DFT results

| compound | symmetry | case | functional | remark | result | measured |
|---|---|---|---|---|---|---|
| CuCrO2 | C2/m | +1% biaxial strain in the (001) plane, other dimensions held | PW91 | - | net magnetization 0.00 μ_B/atom | - |
| TiCo2Al | P4/mmm | - | DFT-LDA | - | DOS within ~0.2 eV of E_F 0.815 states/eV per atom; ⟨v_F⟩ 2.604 10⁵ m/s; spin polarization near the Fermi level 4.34 %; maximum local spin moment 0.147 μB | TiCo2Al (Fm-3m): ordered moment = 0.35 μB (for Co) |
| wurtzite zinc oxide | P6_3mc, hexagonal | -1% axial strain in the [0001] direction | revPBE+D3(BJ) | - | V/N 12.1 Å³/atom | unstrained ZnO (P63mc): volume = 11.90 Å³/atom (298 K, diffraction) |
| AlGa3N4 | P3m1, trigonal | - | GFN1-xTB (tight binding) | - | Voigt–Reuss–Hill shear modulus 51.66 GPa; modulus of elasticity (Hill average) 131.7 GPa; elastic constant C11 173.9 GPa; elastic constant C12 65.28 GPa; elastic constant C13 50.74 GPa; elastic constant C33 196.6 GPa | - |
| scandium aluminate | R3m, rhombohedral | +2% axial strain in the [11-20] direction | HSE | - | calculated electronic band gap 6.03 eV | - |
| L12 NiFe3 | - | -1% axial strain in the [001] direction | GGA-PBEsol | - | DOS within ~0.2 eV of E_F 1.419 states/eV per atom; ⟨v_F⟩ 2.583 10⁵ m/s; spin polarization near the Fermi level 16.56 %; maximum local spin moment 1.813 μB; strain energy per atom 0.447 meV atom⁻¹; uniaxial normal stress (compression negative) -1.332 GPa | - |
| AlB3N4 | Pm | - | GLLB-SC | - | calculated E_g (direct) 5.946 eV | - |
| CuAu-I ordered InGaAs2 | - | (001) biaxial strain, ε = +1% | DFT-LDA | without LO-TO splitting | highest optical phonon frequency at Γ 239 cm^-1 | - |
| manganese telluride | Cmc2_1, orthorhombic | - | GGA-PBEsol | doubtful | electron band mass 1.03 m_e | - |
| rutile germanium dioxide | - | - | HSE | - | calculated electronic band gap 3.07 eV | band gap = 4.68 eV (rutile) |
| Ga2Al4As3Sb3 | Cm | - | mBJ | doubtful | reciprocal of the direction-averaged inverse hole effective mass 0.238 m_e | - |
| Rb3NbO8 | I-42m | on the lattice of K3NbO8 | GGA-PBE | without LO-TO splitting | highest optical phonon frequency at Γ 893 cm^-1 | unstrained Rb3NbO8 (I-42m): highest zone-centre phonon = 838 cm⁻¹ (powder, Raman) |
| L10 titanium aluminide | - | - | EAM (force field) | - | bulk modulus B_0 70 GPa | TiAl (γ, P4/mmm): bulk modulus = 110 GPa (298 K) |
| C49 titanium disilicide | - | - | PW91 | - | DOS within ~0.2 eV of E_F 0.261 states/eV per atom | - |
| Ni4GeSn | P-6m2, hexagonal | at 7.5 gigapascals | GGA-PBEsol | - | V/N 12.0 Å³/atom | - |
| CdI2-type platinum diselenide | - | - | PBE+D3(BJ) | - | V/N 19.8 Å³/atom | volume = 20.18 Å³/atom (diffraction) |